ordered Mg0.75Hg0.25S in P-43m, under an applied pressure of 2 GPa
functional: DD-RSH-CAM
calculated VBM–CBM gap: 3.69 eV

HfRu2Sb2 in I4/mmm
functional: PBEsol
calculated VBM–CBM gap: 0.00 eV

Si5C3Ge2 in I-4m2, biaxially strained by +1.6% in the (001) plane, cell otherwise fixed
functional: HSE06
calculated VBM–CBM gap: 0.00 eV

InHf5 in P4/mmm
functional: HSE06
calculated VBM–CBM gap: 0.00 eV

YAlO3 in R-3
functional: HSE06
calculated VBM–CBM gap: 6.44 eV

VHfN2 in I4_1/amd
functional: PBEsol
remark: not the ground state
calculated VBM–CBM gap: 0.00 eV

Ga4V2Zn in I4/mmm
functional: PBEsol+DMFT
calculated VBM–CBM gap: 0.00 eV

Zr2TaCN2 in I4mm
functional: HSE06
calculated VBM–CBM gap: 0.00 eV

WRb2OCl5 in I4mm, under uniaxial strain of +1.5% in the [001] direction, other dimensions fixed
functional: HSE06
calculated VBM–CBM gap: 0.00 eV

CoW2Mo in Ama2
functional: HSE06
calculated VBM–CBM gap: 0.00 eV

RhLiF4 in Cmmm, uniaxial strain ε = +1.2% along [010]
functional: r2SCAN
calculated VBM–CBM gap: 1.64 eV

Cd4PbSeTe4 in R3m
functional: HSE06
calculated VBM–CBM gap: 1.22 eV

Ag3SbO4 in P-43n, +2% uniaxial strain along [110], other dimensions held
functional: PBEsol
calculated VBM–CBM gap: 0.00 eV

ZnPtLa2N in P4/mmm
functional: HSE06
calculated VBM–CBM gap: 0.00 eV

wurtzite MgTe, under uniaxial strain of -3% in the [11-20] direction, other dimensions fixed
functional: LDA
calculated VBM–CBM gap: 2.46 eV
lab value: unstrained MgTe (β, wurtzite, P63mc): band gap = 3.49 eV (direct)

Be4Li2NaKSb4 in C2/m
functional: PBE0
calculated VBM–CBM gap: 1.87 eV

Cu2AgPS4 in Pmn2_1, uniaxial strain ε = +2.4% along [010]
functional: evGW@r2SCAN
calculated VBM–CBM gap: 2.22 eV

AlHf4N4 in I4/m
functional: HSEsol+SOC
calculated VBM–CBM gap: 0.00 eV

Ni3RuLu2 in R-3m, biaxial ε_∥ = -3.6%, (10-10) plane
functional: HSE06
calculated VBM–CBM gap: 0.00 eV

TiZrMgO5 in Cmc2_1, under an applied pressure of 2 GPa
functional: HISS
calculated VBM–CBM gap: 5.85 eV

SnNi3 in P6_3/mmc, uniaxial strain ε = -1.2% along [1-100]
functional: HSEsol+SOC
calculated VBM–CBM gap: 0.00 eV
lab value: unstrained SnNi3 (P63/mmc): band gap = 0 eV (metallic, no gap)

RuN2 in Pnnm, under an applied pressure of 6 GPa
functional: PBEsol
calculated VBM–CBM gap: 0.00 eV

BiPbK2Sb in Ima2
functional: rev-vdW-DF2
calculated VBM–CBM gap: 0.00 eV

GaAlBP3 in P3m1, -0.75% biaxial strain in the (0001) plane
functional: DSH
calculated VBM–CBM gap: 1.64 eV